DFT results

mercuric iodide (P6₃mc, no. 186)
functional: r²SCAN+rVV10
average volume per atom: 40.0 Å³/atom
measured: HgI2 (P42/nmc): volume 39.67 Å³/atom (200 K, diffraction)

SrAcPt₂Sb₂ (P3̄m1, no. 164)
functional: GGA-PBEsol
electrical resistivity of a square nanowire 8 nm wide at 300 K (with SOC): 40.0 μΩ cm

Tl2Te (P63/mmc)
functional: HSE06+D3
calculated band gap: 0.00 eV

ZrSeS (P3m1)
functional: r²SCAN
highest hole effective mass in any crystal direction: 5.42 m_0
energy separation to the next band at the valence band maximum: 0.00 eV
minimum interband spacing to the next-higher band over near-edge electron states: 1.96 eV
minimum VB1–VB2 splitting over states near the VBM: 0.00 eV
heavier-carrier mean m*: 0.71 m_0

Y2(CO3)2(SO4) (Fdd2)
functional: r²SCAN
average volume per atom: 11.9 Å³/atom

CsCdScTe₃ (Cmcm, no. 63)
functional: r²SCAN+rVV10
mass density: 5.33 g cm⁻³
decomposition energy (negative if stable): 11 meV atom⁻¹
E_coh: 3.47 eV atom⁻¹

BaSrO₂ (R3̄m, no. 166)
functional: r²SCAN+rVV10
pressure coefficient of the mean refractive index: 2.23 10⁻³ per GPa
stress-optical constant C_max: 5.1 per TPa
maximum acousto-optic figure of merit M_2 for longitudinal waves: 1.04 10⁻¹⁵ s³/kg
maximum Brillouin figure of merit n⁷p²/(ρv): 53.0 10⁻⁹ m² s/kg

MgGa2Se2S2 (R-3m)
functional: r²SCAN+rVV10 with independent particles and HSE06's gap
electronic contribution to the relative permittivity at the independent-particle level: 5.99
spread in the absorption edge across light polarizations: 0.06 eV
theoretical maximum solar cell efficiency for a film 500 nm thick: 15.2 %
α at λ = 589 nm: 0.58 per μm

PdGaO2 (R-3m)
functional: r²SCAN+rVV10
enthalpy of formation: -1.48 eV atom⁻¹

Li₃UO₄ (C2/m, no. 12)
functional: r²SCAN+U
net magnetic moment μ: 0.00 μB/atom

YZrGe₂ (Amm2, no. 38)
functional: GGA-PBE
smallest unscreened plasma frequency for any polarisation direction: 2.32 eV
intraband plasma frequency maximised over crystal directions: 4.37 eV
root-mean-square Fermi speed ⟨v_F²⟩^(1/2): 4.61 10⁵ m/s
product of bulk resistivity and electron mean free path: 21.6 10⁻¹⁶ Ω m²
best-axis resistivity scaling figure of merit ρ_0 × λ: 12.3 10⁻¹⁶ Ω m²
ρ × λ (worst-case axis): 41.1 10⁻¹⁶ Ω m²

Ca₅Si₂N₆ (C2/m, no. 12)
functional: DD-RSH-CAM
calculated band gap: 4.36 eV